NiZnSn2 [P-3m1], (11-20) surface plane, d_slab = 4.2 Å
functional: GGA-PBEsol
surface energy σ: 0.98 J/m^2

Si5C3Ge2 [Cm], Ga_Si (site 5 of 5), with 20% gallium
functional: optB86b-vdW
density of states N(E) averaged over approximately E_F ± 0.4 eV: 0.110 states/eV per atom

cubic Laves phase YRh2, V_Rh^0, 24-atom simulation cell
functional: GGA-PBE
density of states N(E) averaged over approximately E_F ± 0.4 eV: 0.731 states/eV per atom

4H-SnS2 [P63mc], sheet, 2 layers
functional: GLLB-SC
calculated E_g (direct): 2.836 eV
expt.: bulk SnS2 (CdI2 type (C6), P-3m1): smallest direct gap = 2.88 eV (direct transition, optical absorption)

Zr2CN [P4/mmm], N_C^0, 32-atom simulation cell
functional: r²SCAN
average outward movement of the atoms coordinating the defect site: 0.020 Å
maximum host-atom displacement Δr_max: 0.028 Å

SiS2 [P21/c]
functional: PET-OMAD-S+D3(BJ) (machine-learned potential)
volume per atom: 20.9 Å³ per atom
expt.: SiS2 (I-42d): volume = 21.34 Å³/atom (diffraction)

Ru5Rh2 [C2/m]
functional: r²SCAN
unit cell dimension a: 8.878 Å
unit-cell edge length b: 2.676 Å
lattice constant c: 8.049 Å

cubic SrTiO3, Sr_Ti^0, 40-atom supercell, elemental reference states
functional: optB86b-vdW
remark: doubtful: it includes the strain energy of another functional's geometry
formation energy E_f: 10.94 eV

B1 PbSe
functional: optB88-vdW
volume per atom: 31.0 Å³ per atom
expt.: volume = 28.45 Å³/atom (120 K, diffraction)

Fe2CoNiB4 [Pm], Al_B (next to 2 B, 2 Co, 3 Fe and 2 Ni), with 6.25% aluminum
functional: PW91
density of states N(E) averaged over approximately E_F ± 0.4 eV: 0.518 states/eV per atom
spin polarisation near the Fermi level: -37.09 %
cell spin magnetic moment: 3.995 Bohr magnetons
maximum spin magnetic moment on a single atom: 0.740 Bohr magnetons

BN, sheet
functional: HSE
calculated widest band gap in the vicinity of the Fermi level: 5.630 eV
calculated occupied-unoccupied gap: 5.630 eV

Rh2Cu3Al5 [Cm]
functional: MACE-MPA-0 (machine-learned potential)
E_form: -0.52 eV per atom

GeSc2SeTe3 [Imm2], (010) surface plane, d_slab = 8.6 Å
functional: GGA-PBEsol
remark: doubtful: it includes the strain energy of another functional's geometry
surface energy σ: 0.42 J/m^2

Cd2AsI [R3m]
functional: PET-OMat-S (machine-learned potential)
E_form: -0.31 eV per atom

In3GaPAs3 [Pmm2]
functional: GGA-PBEsol
calculated occupied-unoccupied gap: 0.049 eV

Ge3Si3N8 [C2], Al_Si (site 1 of 2), 1 out of 6
functional: GGA-PBE
cell spin magnetic moment: 0.999 Bohr magnetons
maximum spin magnetic moment on a single atom: 0.075 Bohr magnetons